DFT results

| formula | symmetry | system | method | remark | result | lab value |
|---|---|---|---|---|---|---|
| ScZrTe₄ | P2/m, monoclinic | - | r2SCAN+rVV10 | - | volume 30.6 Å³ per atom | - |
| SrRh2Ge2 | I4/mmm | (001) surface | r2SCAN | - | surface energy 0.97 J/m² | - |
| CuHg2 | Immm | - | r2SCAN | - | net moment 0.00 μB per atom | - |
| CO₂ | R3̄m, rhombohedral | - | r2SCAN | - | electronic permittivity by r2SCAN 2.02 | - |
| HoErOsB6 | Pbam | (041) surface | LDA | - | work function 4.19 eV | - |
| Pr₆OsBr₁₀ | P1̄, triclinic | - | r2SCAN+rVV10 | - | volume 34.4 Å³ per atom | - |
| Na2CaMg(PO4)2 | P21/c | - | r2SCAN | - | bulk modulus 92 GPa | - |
| Mg₇Mn₈Sc₄O₂₁ | C2/m, monoclinic | - | HSE06 | - | theoretical band gap 3.67 eV | - |
| Zr₃Tl₂C₂(0001) slab | R3̄m, rhombohedral | - | r2SCAN | - | surface energy 0.51 J/m² | - |
| CsTi₆SnBi₃ | C2/m, monoclinic | - | r2SCAN+rVV10 | - | density 7.29 g/cm³; energy above competing phases -11 meV/atom; cohesive energy 4.14 eV/atom; states at Fermi level 0.58 per eV per atom | - |
| Ge₂Si(001) slab | P4̄2m, tetragonal | - | r2SCAN | - | ionization potential 5.06 eV | - |
| Hg(HF)₂(OH)F | P2₁/m, monoclinic | - | r2SCAN+rVV10 | - | shear modulus 13 GPa; Young's modulus 36 GPa | - |
| NiRhBi₄(101̄) slab | P2/m, monoclinic | non-spin-polarized | r2SCAN+rVV10 | - | work function 4.13 eV | - |
| PtTcP8F24 | P-43m | (210) surface | r2SCAN+rVV10 | perhaps lowered by a distortion | surface energy 0.09 J/m² | - |
| Mg₂Pt₂SbTe | P4̄m2, tetragonal | - | r2SCAN | - | theoretical band gap 0.00 eV | - |
| Ca₂Au₉Zn₂Sn | C222, orthorhombic | - | r2SCAN | - | energy of formation -0.43 eV per atom | - |
| Mg₃HfTi₂N₆ | C2/m, monoclinic | - | vdW-DF-cx | - | net moment 0.00 μB per atom | - |
| L10 CuAu(100) slab | - | - | r2SCAN | - | work function 4.67 eV | - |
| Sr₆Rh(010) slab | Pnma, orthorhombic | - | RPBE | - | adsorption energy of N by RPBE -0.57 eV | - |
| CuMoS3 | Pmc21 | (010) surface | r2SCAN | - | surface energy 0.03 J/m² | - |
| SnSe | Cmcm | - | HSE06 | - | theoretical least direct gap 0.76 eV; theoretical band gap with spin-orbit coupling 0.63 eV | SnSe (orthorhombic layered Pmcn, Pnma): smallest direct gap 1.05 eV (300 K, polarised white-light reflection/transmission); SnSe (phase not stated): band gap 0.9 eV (indirect, bulk) |
| BaPt₂Au₃(202̄1) slab | P6/mmm, hexagonal | - | r2SCAN | - | work function 3.92 eV | - |
| P₂O₃(001) slab | P1̄, triclinic | - | r2SCAN+rVV10 | - | surface energy 0.07 J/m² | - |
| Ca₁₆Ti₁₅TeO₄₈ | P1, triclinic | - | r2SCANh | - | theoretical band gap 1.81 eV | - |